[r2SCAN+D3(BJ)-ATM] K2NaLiZn2Te4 [C222]: mean electronic relative permittivity = 5.598, long-wavelength refractive index (mean over directions) = 2.366
[r²SCAN] Th4N4Br3Cl [I4mm]: mean electronic relative permittivity = 5.554, long-wavelength refractive index (mean over directions) = 2.357, birefringence (extraordinary less ordinary index) = -0.201
[PBEsol+U] delafossite CuGaO2, at p = 10 GPa: mean electronic relative permittivity = 5.223, long-wavelength refractive index (mean over directions) = 2.285, birefringence (extraordinary less ordinary index) = -0.175
[HLE16] SrAcInO4 [I4mm]: mean electronic relative permittivity = 3.719, long-wavelength refractive index (mean over directions) = 1.929, birefringence (extraordinary less ordinary index) = 0.059
[GGA-PBEsol] Zn6SeTe5 [Pmm2] (remark: doubtful): mean electronic relative permittivity = 8.907, mean lattice thermal conductivity at 300 K = 11.29 W/(m K), mean lattice thermal conductivity at 300 K with a single isotope of each element = 11.62 W/(m K), long-wavelength refractive index (mean over directions) = 2.984
[AK13] MgZnSe2 [Pna21]: mean electronic relative permittivity = 4.471, long-wavelength refractive index (mean over directions) = 2.115
[r2SCAN+D4] rhombohedral perovskite LaAlO3: mean electronic relative permittivity = 4.401, long-wavelength refractive index (mean over directions) = 2.098, birefringence (extraordinary less ordinary index) = -0.012 [expt.: electronic permittivity 4.51 (perovskite, single crystal, FTIR reflectivity with factorized TO-LO fit), refractive index 2 (single crystal, at 611 nm)]
[r2SCAN+D3(BJ)-ATM] Mg2Zn3O5 [Imm2]: mean electronic relative permittivity = 3.611, long-wavelength refractive index (mean over directions) = 1.900
[GGA-PBEsol] BaSrAsI [R3m] (remark: doubtful): mean electronic relative permittivity = 6.398, long-wavelength refractive index (mean over directions) = 2.529
[GGA-PBEsol] LiNb3O8 [Cm]: mean electronic relative permittivity = 4.953, long-wavelength refractive index (mean over directions) = 2.225
[GGA-PBEsol] MgHgSiGeP4 [I-4]: mean electronic relative permittivity = 11.83, long-wavelength refractive index (mean over directions) = 3.440
[DFT-LDA] cubic BaZrO3 [Pm-3m], -1% uniaxial strain along [001]: mean electronic relative permittivity = 4.921, long-wavelength refractive index (mean over directions) = 2.219, birefringence (extraordinary less ordinary index) = 0.004 [expt.: unstrained BaZrO3 (Pm-3m): electronic permittivity 4]
[GGA-PBEsol] BeZn3SeTe3 [Amm2] (remark: doubtful): mean electronic relative permittivity = 8.300, long-wavelength refractive index (mean over directions) = 2.881
[r²SCAN] Sr2TlInBrCl5 [P1]: mean electronic relative permittivity = 3.049, long-wavelength refractive index (mean over directions) = 1.746
[GGA-PBEsol] BiGaO3 [Pmc21]: mean electronic relative permittivity = 5.775, mean lattice thermal conductivity at 300 K = 3.693 W/(m K), mean lattice thermal conductivity at 300 K with a single isotope of each element = 3.695 W/(m K), long-wavelength refractive index (mean over directions) = 2.403
[GGA-PBEsol] MgCd4S2Se3 [Imm2], -3% biaxial strain in the (001) plane (remark: doubtful): mean electronic relative permittivity = 6.634, long-wavelength refractive index (mean over directions) = 2.576